indium oxide in R-3 by DFT-PBE -> volume per atom 13.9 Å³ per atom; vs experimental value: In2O3 (R-3c): volume 12.61 Å³/atom (diffraction)